DFT results

## ScInN$_2$ [R$\bar{3}$m]
GGA-PBE results
remark: without LO-TO splitting
ω$_{max}$(Γ): 565 cm^-1

## Si$_3$Ge$_5$ [P$\bar{4}$3m]
LDA results
enthalpy of formation: 0.0 eV per atom

## TiVI$_6$ [P$\bar{3}$1m], +0.5% [0001] uniaxial strain
PBE+D3(BJ) results
density of electronic states g(E) within roughly 0.2 eV on either side of the Fermi level: 0.540 states/eV per atom
spin polarisation near the Fermi level: 53.63 %
max. atomic spin moment m$_s$: 2.138 Bohr magnetons
strain energy: 0.106 meV atom⁻¹
tension-positive uniaxial stress: 0.241 GPa

## Hf$_2$VTiN$_4$ [Cmmm]
GGA-PBEsol results
volume: 10 Å³ per atom

## PbZrO2Se [P4mm], +2% biaxial strain in the (100) plane
PBE0@PBE results
computed energy gap: 3.6 eV

## Fe$_2$Pt$_3$Pd$_3$ [P4mm]
PET-OMat-S (machine-learned potential) results
Hill shear modulus: 73.64 GPa
E$_{Hill}$: 193.3 GPa
elastic stiffness c11: 232.8 GPa
elastic stiffness c12: 144.6 GPa
elastic stiffness c13: 140.5 GPa
elastic stiffness c33: 230.1 GPa

## Mg$_2$Ge$_2$N$_3$Cl$_3$ [R3]
HSE06@PBE results
computed energy gap: 3.0 eV

## La3HgN [Pm-3m], at 1 GPa
GGA-PBE results
wavenumber of the lowest-lying optical phonon at the Brillouin zone centre (negative if imaginary): 54.64 cm^-1

## LaAgSn$_2$O$_6$ [P4/mmm], at 8 GPa
HSE06@PBE results
computed energy gap: 3.0 eV

## PtNi$_2$GeSi$_2$ [Pmm2]
PET-OMat-S (machine-learned potential) results
remark: without LO-TO splitting
ω$_{max}$(Γ): 415 cm^-1

## ZrTi$_3$O$_8$ [C222], (010) plane strained biaxially by +1.6%
PW91 results
remark: doubtful
hole effective mass (harmonic mean over directions): 2.297 m0

## Hf$_2$PtNiSi$_4$ [Pm]
SevenNet-l3i5 (machine-learned potential) results
volume: 16 Å³ per atom

## In [Im-3m]
AM05 results
volume: 26 Å³ per atom
experiment: In (I4/mmm): volume = 25.49 Å³/atom (diffraction)

## CoNiGe [P3m1]
PET-OMat-S (machine-learned potential) results
enthalpy of formation: -0.2 eV per atom

## Ti$_8$Si$_7$Ge [P2/m], +2.4% [100] uniaxial strain
AM05 results
density of electronic states g(E) within roughly 0.4 eV on either side of the Fermi level: 0.608 states/eV per atom

## Cu$_3$Mn [Pmmm], (001) plane strained biaxially by -3%
GGA-PBEsol results
computed energy gap: 0.0 eV